Calculated properties

Compound & Space group & Case & Method & Remark & Result & experimental value \\
\hline
orthorhombic NbO₄V & Cmmm, orthorhombic & -1% equibiaxial strain in (100) & PBE & - & mean density of states in a window of roughly ±0.2 eV centred on EF 0.534 states/eV per atom; spin polarization near the Fermi level 82.87 %; maximum local spin moment 1.549 μ_B; ΔE vs. the undeformed cell 3.704 meV/atom; ⟨σ∥⟩ (tension positive) -4.989 GPa & - \\
trigonal C₄Si₂TaTi & P3m1, trigonal & - & BLYP & - & mean density of states in a window of roughly ±0.2 eV centred on EF 0.297 states/eV per atom & - \\
orthorhombic PtSi & - & +1.2% [100]/[001] shear strain & PBEsol & - & mean density of states in a window of roughly ±0.2 eV centred on EF 0.225 states/eV per atom; ΔE vs. the undeformed cell 0.638 meV/atom; τ 1.167 GPa & - \\
trigonal AlAuSe₂ & P3m1, trigonal & - & PBE & - & mean density of states in a window of roughly ±0.2 eV centred on EF 0.180 states/eV per atom; Fermi-surface average of vF 3.395 10⁵ m/s & - \\
rhombohedral AsTe₃ & R3m, rhombohedral & - & PBEsol & - & mean density of states in a window of roughly ±0.2 eV centred on EF 0.596 states/eV per atom & - \\
V2PdNiSi2 & R3m & - & PBEsol & - & mean density of states in a window of roughly ±0.2 eV centred on EF 0.815 states/eV per atom; spin polarization near the Fermi level -20.08 %; maximum local spin moment 0.655 μ_B & - \\
C15 ZrFe2 & Fd-3m & - & r2SCAN & - & mean density of states in a window of roughly ±0.2 eV centred on EF 0.554 states/eV per atom; spin polarization near the Fermi level 5.17 %; maximum local spin moment 2.419 μ_B & ordered moment 2.11 μB (for Fe, leaving out a diffuse negative magnetisation, at 4.2 K, by polarised neutron diffraction, on a single crystal) \\
orthorhombic MoO₅W & Amm2, orthorhombic & - & revPBE & - & mean density of states in a window of roughly ±0.2 eV centred on EF 0.316 states/eV per atom & - \\
trigonal ordered PtSe₁.₅Te₀.₅ & P3m1, trigonal & -0.8% equibiaxial strain in (0001) & vdW-DF-C09 & - & mean density of states in a window of roughly ±0.2 eV centred on EF 0.561 states/eV per atom; ΔE vs. the undeformed cell 1.124 meV/atom; ⟨σ∥⟩ (tension positive) -1.098 GPa & - \\
tetragonal GeNiPt & I4̄m2, tetragonal & - & PBEsol & - & mean density of states in a window of roughly ±0.2 eV centred on EF 0.312 states/eV per atom; Fermi-surface average of vF 8.524 10⁵ m/s; Drude ħω_p (rms average over x, y and z) 6.510 eV; basal-plane Drude plasma energy ħω_p 5.381 eV; free-carrier plasma energy in the c direction 8.319 eV; direction-averaged ρλ 10.56 10⁻¹⁶ Ω m² & - \\
Mn3AlC & Pm-3m & - & PBE & - & mean density of states in a window of roughly ±0.2 eV centred on EF 0.758 states/eV per atom; spin polarization near the Fermi level -41.74 %; maximum local spin moment 1.346 μ_B; Drude ħω_p (rms average over x, y and z) 3.378 eV; direction-averaged ρλ 11.65 10⁻¹⁶ Ω m² & ordered moment 1.25 μB (perovskite type, for Mn) \\
tetragonal AgInSe & P4/mmm, tetragonal & at 15 GPa & LDA (VWN) & - & mean density of states in a window of roughly ±0.2 eV centred on EF 0.346 states/eV per atom; Fermi-surface average of vF 8.248 10⁵ m/s & - \\
tetragonal InSb & P4/mmm, tetragonal & - & PBEsol & - & mean density of states in a window of roughly ±0.2 eV centred on EF 0.534 states/eV per atom; Fermi-surface average of vF 10.86 10⁵ m/s & - \\
hexagonal B₂C₂MnRh₃ & P6̄m2, hexagonal & -1.2% uniaxial strain parallel to [0001] & r2SCAN & - & mean density of states in a window of roughly ±0.2 eV centred on EF 0.263 states/eV per atom & - \\
hexagonal AgAl₂Cu & P6̄m2, hexagonal & -1.5% equibiaxial strain in (0001) & PBE & - & mean density of states in a window of roughly ±0.2 eV centred on EF 0.228 states/eV per atom; ⟨σ∥⟩ (tension positive) -3.283 GPa & - \\
tetragonal Ir₅NbTa₂Ti₂ & P4/mmm, tetragonal & - & PBE & - & mean density of states in a window of roughly ±0.2 eV centred on EF 0.783 states/eV per atom & - \\
simple cubic Bi & - & - & LDA & - & mean density of states in a window of roughly ±0.2 eV centred on EF 0.523 states/eV per atom; Fermi-surface average of vF 17.42 10⁵ m/s & - \\
trigonal Cd₃SeTe₂ & P3̄m1, trigonal & at 1.5 GPa & PW91 & doubtful & mean density of states in a window of roughly ±0.2 eV centred on EF 0.333 states/eV per atom & - \\
orthorhombic ordered Hf₀.₇₅Zr₀.₂₅N & Imm2, orthorhombic & - & TPSS & - & mean density of states in a window of roughly ±0.2 eV centred on EF 0.246 states/eV per atom & - \\
hexagonal Au₅Sr & P6/mmm, hexagonal & - & LDA & - & mean density of states in a window of roughly ±0.2 eV centred on EF 0.374 states/eV per atom & - \\
cubic Co₄NbTi & F4̄3m, cubic & -1.5% equibiaxial strain in (001) & PBE & - & mean density of states in a window of roughly ±0.2 eV centred on EF 1.472 states/eV per atom; spin polarization near the Fermi level -7.56 %; maximum local spin moment 0.341 μ_B; ΔE vs. the undeformed cell 6.580 meV/atom; ⟨σ∥⟩ (tension positive) -5.668 GPa & - \\
rhombohedral C₂N₃Nb₅ & R3̄m, rhombohedral & - & rSCAN & - & mean density of states in a window of roughly ±0.2 eV centred on EF 0.416 states/eV per atom & - \\
orthorhombic B₂Fe₂Ga & Cmmm, orthorhombic & - & r2SCAN & - & mean density of states in a window of roughly ±0.2 eV centred on EF 0.196 states/eV per atom; spin polarization near the Fermi level 12.81 %; maximum local spin moment 1.638 μ_B & - \\
hexagonal MoReSe₄ & P6̄m2, hexagonal & - & LDA & - & mean density of states in a window of roughly ±0.2 eV centred on EF 0.554 states/eV per atom & - \\